{"compound": "vacancy-ordered double perovskite Cs2TeCl6", "space_group": "Fm-3m", "system": "(111) surface, 18.1 Å film", "method": "PBEsol+D3", "ionization energy [eV]": 6.09}
{"compound": "CsFe2SiAs", "space_group": "I4mm", "method": "DFT (PBEsol)", "a-axis length [angstrom]": 3.668, "unit-cell parameter c [angstrom]": 15.45, "ρ [g/cc]": 5.553, "mean NN distance [angstrom]": 2.543, "smallest interatomic separation [angstrom]": 2.274}
{"compound": "rhombohedral AuCd", "space_group": "R-3m", "method": "WC", "electronic density of states near the Fermi level (within about 0.4 eV) [states/eV per atom]": 0.307}
{"compound": "α-quartz silicon(IV) oxide", "system": "(0001) slab, slab thickness = 9.2 Å", "measured": "SiO2 (amorphous): ionisation energy = 9.4 eV", "method": "HSEsol", "ionization energy [eV]": 9.68}
{"compound": "trigonal ordered Mg0.5Zn0.5O", "space_group": "P3m1", "system": "(11-20) slab, slab thickness = 8.2 Å", "method": "PW91", "EA [eV]": 3.57}
{"compound": "cubic Zr4C3N", "space_group": "Pm-3m", "system": "O dopant on a C site (O_C), on 1 of 12 sublattice sites", "method": "SevenNet-l3i5 (machine-learned potential)", "energy of substitution [eV]": -3.89}
{"compound": "orthorhombic MnNiCl4", "space_group": "Cmmm", "method": "DFT (PBE)", "largest local magnetic moment (spin contribution) [Bohr magnetons]": 4.292}
{"compound": "trigonal BiTeI (bismuth tellurium iodide)", "space_group": "P3m1", "measured": "band gap = 0.36 eV (trigonal polar layered, optical spectroscopy)", "method": "PBE+D3(BJ)", "calculated band gap E_g [eV]": 1.14}
{"compound": "rhombohedral PbF2 (plumbous fluoride)", "space_group": "R-3m", "system": "S dopant on a F site (S_F), (111)-oriented, in-plane biaxial strain of -3%, 1 of 16 sites doped", "method": "DFT (PBEsol)", "energy of substitution [eV]": 5.37}
{"compound": "zinc-blende ZnS", "space_group": "F-43m", "system": "(110) surface, 9.5 Å film", "measured": "electron affinity = 3.8 eV ((110) face, photoemission ionisation energy minus band gap)", "method": "DFT (PBE)", "EA [eV]": 3.52}
{"compound": "wurtzite InSb", "space_group": "P63mc", "system": "(11-20) surface, 7.0 Å film", "measured": "InSb (F-43m): ionisation energy = 4.77 eV", "method": "DFT (PBEsol)", "ionization energy [eV]": 4.96}
{"compound": "L12 NbZn3", "space_group": "Pm-3m", "measured": "a = 3.934 Å (cubic, ordered Cu3Au-type arrangement, X-ray powder diffraction)", "method": "DFT (PBEsol)", "a-axis length [angstrom]": 3.871}
{"compound": "tetragonal rutile tin(IV) oxide", "system": "(110) slab, slab thickness = 13.5 Å", "measured": "bulk SnO2 (P42/mnm): band gap = 3.6 eV (0 K)", "method": "DFT (LDA)", "calculated band gap E_g [eV]": 0.89}
{"compound": "Fe", "space_group": "Fm-3m", "measured": "Fe (γ (fcc), Fm-3m): ordered moment = 0.7 μB (for Fe, approximate, metastable γ-Fe at low temperature)", "method": "WC", "remark": "doubtful", "electronic density of states near the Fermi level (within about 0.2 eV) [states/eV per atom]": 1.602, "average v_F [10⁵ m/s]": 3.786, "largest local magnetic moment (spin contribution) [Bohr magnetons]": 0.000}
{"compound": "Ti3NiSi4", "space_group": "Pm", "method": "DFT (PBEsol)", "electronic density of states near the Fermi level (within about 0.4 eV) [states/eV per atom]": 0.517}
{"compound": "orthorhombic Sc2In2AlN5", "space_group": "Imm2", "method": "DFT (PBE)", "direction-averaged hole mass m_h (harmonic mean) [m0]": 0.486}
{"compound": "tetragonal SnCuO2", "space_group": "P4mm", "system": "neutral Sn antisite on the Cu site (Sn_Cu), 32-atom supercell, referenced to the pure elements", "method": "PET-OMAD-S (machine-learned potential)", "remark": "doubtful: it includes the strain energy of another functional's geometry", "formation energy E_f [eV]": -1.75}
{"compound": "GeSi7", "space_group": "Pmm2", "system": "Sb substituting for Ge, 1 in 4", "method": "PET-OMAD-S (machine-learned potential)", "energy of substitution [eV]": 0.84}
{"compound": "monoclinic MgSiO3 (magnesium metasilicate)", "space_group": "C2/m", "system": "(001) slab, slab thickness = 22.1 Å", "method": "DFT (LDA)", "EA [eV]": 3.55}
{"compound": "monoclinic ScBi2SbTe6", "space_group": "Cm", "method": "WC", "calculated minimum direct band gap [eV]": 0.715}
{"compound": "NiCuIn", "space_group": "P3m1", "system": "(11-20) surface, 8.4 Å film", "method": "PET-OMat-S (machine-learned potential)", "E_surf [J/m²]": 1.00}
{"compound": "orthorhombic ordered GaP0.4As0.6", "space_group": "Imm2", "system": "(100) slab, slab thickness = 7.9 Å", "method": "HSE06@PBE", "ionization energy [eV]": 5.51}
{"compound": "monoclinic ordered Si0.5Ge0.5", "space_group": "Cm", "system": "neutral Ge vacancy (V_Ge) (next to 2 Ge and 2 Si), 30-site supercell, μ_Ge at the Ge-rich limit", "method": "MS2", "remark": "doubtful: it includes the strain energy of another functional's geometry", "formation energy E_f [eV]": 4.05}
{"compound": "orthorhombic ordered Hf0.5Ti0.5Si", "space_group": "Pmc21", "system": "(010) slab, slab thickness = 15.3 Å", "method": "DFT (PBEsol)", "electronic density of states near the Fermi level (within about 0.2 eV) [states/eV per atom]": 0.601}
{"compound": "rocksalt barium monotelluride", "space_group": "Fm-3m", "measured": "a = 7.001 Å (NaCl type, 298 K), density = 5.13 g/cm³ (298 K)", "method": "DFT (PBEsol)", "a-axis length [angstrom]": 6.954, "ρ [g/cc]": 5.233, "mean NN distance [angstrom]": 3.477, "mean bond length at the Te site for 6-fold coordination [angstrom]": 3.477}
{"compound": "tetragonal Cs2HgF4", "space_group": "I4/mmm", "system": "-1.5% biaxial strain in the (001) plane, indexed on the ordered cell", "method": "hybrid DFT (HSE06)", "calculated widest band gap in the vicinity of the Fermi level [eV]": 3.575, "calculated ε(lowest unoccupied) − ε(highest occupied) [eV]": 3.575}
{"compound": "rock-salt NbC", "space_group": "Fm-3m", "method": "DFT (PBEsol)", "electronic density of states near the Fermi level (within about 0.2 eV) [states/eV per atom]": 0.359, "average v_F [10⁵ m/s]": 8.203}
{"compound": "Mg2GeSiN4", "space_group": "I-4", "method": "DFT (r2SCAN)", "a-axis length [angstrom]": 4.633, "unit-cell parameter c [angstrom]": 8.286}
{"compound": "Ni2InBi", "space_group": "Pmn21", "method": "PW91", "electronic density of states near the Fermi level (within about 0.2 eV) [states/eV per atom]": 0.591}
{"compound": "2H beta-gallium monoselenide", "system": "isolated sheet, layer count 2", "measured": "GaSe (phase not stated): electron affinity = 3.35 eV", "method": "PBE+D3(BJ)", "EA [eV]": 3.94}
{"compound": "alpha-quartz germanium(IV) oxide", "space_group": "P3121", "system": "(0001) slab, slab thickness = 9.6 Å", "method": "PET-OMAD-S (machine-learned potential)", "E_surf [J/m²]": 0.66}
{"compound": "Pt2GeSi", "space_group": "P21/m", "system": "(010) surface, 5.5 Å film", "method": "DFT (LDA)", "electronic density of states near the Fermi level (within about 0.2 eV) [states/eV per atom]": 0.473}